{"compound": "D022 TaAl3", "space_group": "I4/mmm", "system": "In substituting for Ta, 1 in 9", "method": "LDA", "N(E) within ~0.4 eV of EF [states/eV per atom]": 0.275}
{"compound": "magnesium manganese iridium boride Mg2MnIr5B2", "space_group": "P4/mbm", "system": "neutral Mn-on-Mg antisite, periodic cell with 40 atoms", "method": "r²SCAN", "remark": "not the ground state", "N(E) within ~0.4 eV of EF [states/eV per atom]": 0.364, "spin polarisation in the vicinity of the Fermi level [%]": 30.95, "net spin magnetisation per cell [μB]": 17.39, "largest single-site spin moment (m_max) [μB]": 4.055}
{"compound": "Ba4Cu3O6Se", "space_group": "Im-3m", "system": "neutral O vacancy, periodic cell with 28 atoms", "method": "LDA", "N(E) within ~0.4 eV of EF [states/eV per atom]": 0.210}
{"compound": "BaSrPtZn", "space_group": "R3m", "system": "(11-20) surface, 8.9 Å film", "method": "r²SCAN", "WF [eV]": 2.6}
{"compound": "Ti5NiGa4 intermetallic", "space_group": "P4/mmm", "system": "(110) slab, slab thickness = 3.9 Å", "method": "r2SCAN+rVV10", "spin polarisation in the vicinity of the Fermi level [%]": 6.88, "largest single-site spin moment (m_max) [μB]": 0.930}
{"compound": "Pb2Sn2Te3S", "space_group": "P4/mmm", "method": "GGA-PBEsol", "elastic modulus C44 [GPa]": 14.86, "highest Gamma-point phonon wavenumber of the calculated cell [cm^-1]": 106.8, "Voigt-Reuss-Hill Poisson ratio ν_VRH": 0.259, "speed of sound (longitudinal, polycrystalline) [km/s]": 3.444, "polycrystalline transverse sound velocity [km/s]": 1.963, "elastic-constant Debye temperature TD [K]": 207.7}
{"compound": "titanium monoarsenide", "space_group": "P2_13", "method": "GGA-PBEsol", "N(E) within ~0.4 eV of EF [states/eV per atom]": 0.498}
{"compound": "Zr3Si5C8", "space_group": "P3m1", "method": "r²SCAN", "a [angstrom]": 3.250, "c lattice constant [angstrom]": 21.93}
{"compound": "Mo3WSe6S2", "space_group": "Cm", "method": "r2SCAN+D3(BJ)-ATM", "remark": "doubtful: it includes the strain energy of another functional's geometry", "ΔEf [eV atom⁻¹]": -0.8}
{"compound": "Rh2P2SeS", "space_group": "P2_1", "method": "r²SCAN", "mean atomic volume [Å3/atom]": 16}
{"compound": "strontium calcium silicide SrCaSi", "space_group": "F-43m", "system": "(110) slab, slab thickness = 12.9 Å", "method": "vdW-DF-C09", "computed band gap [eV]": 0.3}
{"compound": "LaAg4 intermetallic", "space_group": "Cmcm", "method": "SOGGA", "mean atomic volume [Å3/atom]": 22}
{"compound": "La3PAs2", "space_group": "Immm", "system": "(010) slab, slab thickness = 12.1 Å", "method": "GGA-PBEsol", "computed band gap [eV]": 0.0}
{"compound": "Fe8Co2Si", "space_group": "C2/m", "method": "GGA-PBEsol", "a [angstrom]": 14.21, "cell parameter along the b axis [angstrom]": 2.812, "c lattice constant [angstrom]": 6.191, "density [g cm⁻³]": 8.250, "avg. NN distance rNN [angstrom]": 2.406, "lattice angle β of the conventional cell [deg]": 105.3}
{"compound": "tin titanium oxide Sn2TiO4", "space_group": "P4_2/mbc", "system": "Ga on the Sn site, 1 out of 8", "method": "HSE06", "computed widest DOS gap near the Fermi level EF [eV]": 1.252, "computed E_gap (HOMO-LUMO) [eV]": 1.252, "net spin magnetisation per cell [μB]": 1, "largest single-site spin moment (m_max) [μB]": 0.148, "expt.": "undoped Sn2TiO4 (P42/mbc): band gap = 1.5 eV (powder, surface photovoltage spectroscopy)"}
{"compound": "Sn2SiGe2", "space_group": "P1", "system": "neutral Sn self-interstitial, periodic cell with 30 atoms", "method": "LDA", "N(E) within ~0.4 eV of EF [states/eV per atom]": 0.178}
{"compound": "HfMnIr2 intermetallic", "space_group": "Fm-3m", "system": "neutral Hf vacancy, periodic cell with 32 atoms", "method": "r²SCAN", "N(E) within ~0.4 eV of EF [states/eV per atom]": 0.415, "spin polarisation in the vicinity of the Fermi level [%]": 53.43, "net spin magnetisation per cell [μB]": 37.74, "largest single-site spin moment (m_max) [μB]": 4.130}
{"compound": "Ta4Te7S", "space_group": "Pm", "method": "rev-vdW-DF2", "mean atomic volume [Å3/atom]": 26}
{"compound": "Mg2Cd3STe4", "space_group": "R3m", "method": "GGA-PBEsol", "harmonic mean of the directional hole effective masses [mₑ]": 0.259, "polycrystalline shear modulus in the Voigt-Reuss-Hill approximation [GPa]": 13.61, "modulus of elasticity (Hill average) [GPa]": 36.77, "elastic modulus C11 [GPa]": 63.35, "elastic modulus C12 [GPa]": 31.83}
{"compound": "indium gallium phosphide InGa2P3", "space_group": "Pm", "system": "Se on the P site (site 6 of 6), 1 out of 12", "method": "r²SCAN", "remark": "doubtful", "substitution energy E_sub [eV]": 0.6}
{"compound": "magnesium monoxide", "space_group": "P6_3mc", "system": "(11-20) slab, slab thickness = 8.1 Å", "method": "LDA", "computed direct gap Eg,dir [eV]": 2.894, "expt.": "bulk MgO (Fm-3m): band gap = 8.0 eV (probably optical gap)"}
{"compound": "V4Cr5 intermetallic", "space_group": "I4/mmm", "system": "(110) slab, slab thickness = 12.2 Å", "method": "GGA-PBEsol", "WF [eV]": 4.9}
{"compound": "YAuAgIn", "space_group": "Imm2", "method": "HSE06", "mean atomic volume [Å3/atom]": 21}
{"compound": "titanium copper oxide Ti4Cu3O12", "space_group": "Im-3", "system": "W on the Ti site, 1 out of 8", "method": "r²SCAN", "N(E) within ~0.4 eV of EF [states/eV per atom]": 0.344}
{"compound": "W2S3Te", "space_group": "P2/m", "system": "nanosheet, 3L", "method": "r2SCAN+D3(BJ)", "remark": "doubtful", "conduction band minimum below the vacuum level [eV]": 3.5}
{"compound": "rubidium silver rhodium chloride Rb2AgRhCl6", "space_group": "Fm-3m", "system": "(110) slab, slab thickness = 10.5 Å", "method": "HSE12s", "computed direct gap Eg,dir [eV]": 2.184}
{"compound": "barium magnesium uranium oxide Ba2MgUO6", "space_group": "Fm-3m", "system": "Sr on the Ba site, 1 out of 8", "method": "SevenNet-0 (machine-learned potential)", "substitution energy E_sub [eV]": 0.2}
{"compound": "HfZrMo intermetallic", "space_group": "I4mm", "system": "(100) slab, slab thickness = 8.4 Å", "method": "HSE06", "N(E) within ~0.2 eV of EF [states/eV per atom]": 0.877}
{"compound": "Ge7S2SeTe4", "space_group": "Cm", "system": "neutral S vacancy (site 1 of 2), 42-atom host supercell, chemical potentials taken from the elemental phases", "method": "GGA-PBEsol", "ΔEf [eV]": 2.1}
{"compound": "CaIrIn4", "space_group": "Pmma", "system": "(001) surface, 22.3 Å film", "method": "GGA-PBEsol", "N(E) within ~0.2 eV of EF [states/eV per atom]": 0.399}
{"compound": "gold boride AuB", "space_group": "Fmmm", "method": "GGA-PBEsol", "N(E) within ~0.4 eV of EF [states/eV per atom]": 0.257}
{"compound": "Sc3Pd2Ni", "space_group": "P-3m1", "system": "(10-10) surface, 7.9 Å film", "method": "r2SCAN+rVV10", "WF [eV]": 3.4}